DFT results

As measured, BaCdO2 (Pnma) has a volume of 16.86 Å³/atom (diffraction). According to r²SCAN, trigonal BaCdO2 (space group P3_221) has a volume of 19.6 Å³/atom.

In the lab, GeS (Pnma) shows a volume of 20.48 Å³/atom (diffraction). According to r²SCAN, orthorhombic GeS (space group Pnma) has a volume of 21.9 Å³/atom.

According to r²SCAN, trigonal Ti9C6Bi2 (space group P-31m) has a volume of 14.1 Å³/atom.

According to HSE06, orthorhombic Gd7AlV8O32 (space group Fmm2) has a volume of 13.3 Å³/atom.

According to r2SCAN+rVV10, tetragonal SrMgCl4 (space group I4_1/a) has a volume of 25.6 Å³/atom.

At the PBEsol level, monoclinic NaPd3AsP5 (space group C2/c) shows a volume of 17.1 Å³/atom.

At the r²SCAN level, Mo3B4 (space group Immm) shows a volume of 9.6 Å³/atom.

According to r2SCAN+rVV10, AuSc15Ge8Se32 (space group C2/m) has a volume of 25.2 Å³/atom.

According to r²SCAN, ZrNiIr (space group P63/mmc) has a volume of 15.0 Å³/atom.

According to PBEsol, orthorhombic SmPd2Pb (space group Pmma) has a volume of 21.5 Å³/atom.

At the r²SCAN level, hexagonal TaNb2SnC2 (space group P6_3/mmc) shows a volume of 14.1 Å³/atom.

At the r²SCAN level, monoclinic Ti3NbGaGe7 (space group C2) shows a volume of 15.9 Å³/atom.

As measured, Ca3GeO (Pm-3m) has a volume of 21.14 Å³/atom (diffraction). At the HSE06 level, rhombohedral Ca3GeO (space group R-3m) shows a volume of 21.3 Å³/atom.

According to r²SCAN, Hf4Zr2TiN8 (space group I4/mmm) has a volume of 12.0 Å³/atom.

At the r²SCAN level, orthorhombic VSeS (space group Imma) shows a volume of 19.4 Å³/atom.

At the r²SCAN level, BaMgGeO4 (space group P63) shows a volume of 15.9 Å³/atom.

At the r²SCAN level, orthorhombic YAl7N8 (space group Pmc2_1) shows a volume of 11.2 Å³/atom.

At the r²SCAN level, tetragonal LiSc2Ti2N5 (space group P4_1) shows a volume of 10.3 Å³/atom.

According to PBEsol, hexagonal Ti3CrC4 (space group P6_3/mmc) has a volume of 9.4 Å³/atom.

According to r²SCAN, monoclinic Ca2AgReO6 (space group P2_1/c) has a volume of 12.8 Å³/atom.

According to r²SCAN, trigonal CaMgCdAs2 (space group P3m1) has a volume of 23.7 Å³/atom.

According to r²SCAN, triclinic Li2Al2W3TeO16 (space group P1) has a volume of 10.2 Å³/atom.

According to r²SCAN, trigonal SrMg3Pt2Ga2 (space group P3m1) has a volume of 21.3 Å³/atom.

According to r2SCAN+rVV10, orthorhombic MnSbSiO8 (space group C222_1) has a volume of 15.0 Å³/atom.

Experiment gives FeAsO4 (P21/c) a volume of 12.36 Å³/atom (diffraction). At the r2SCAN+U level, FeAsO4 (space group P3121) shows a volume of 14.7 Å³/atom.

At the r²SCAN level, cubic Rb2BeSiO4 (space group F-43m) shows a volume of 13.4 Å³/atom.

According to r²SCAN, rhombohedral BaGeC (space group R-3m) has a volume of 25.8 Å³/atom.

According to r2SCANh, hexagonal ZnMoN2 (space group P6_3mc) has a volume of 10.4 Å³/atom.

At the r2SCAN+rVV10 level, hexagonal K2Zn3Sb3 (space group P6_3/mcm) shows a volume of 34.3 Å³/atom.

At the r²SCAN level, hexagonal B11C3N10 (space group P-6m2) shows a volume of 9.5 Å³/atom.

According to r²SCAN, tetragonal Ca2Mg9Rh4 (space group I4/mmm) has a volume of 19.1 Å³/atom.

According to r²SCAN, monoclinic Lu5Si4 (space group P2_1/c) has a volume of 21.3 Å³/atom.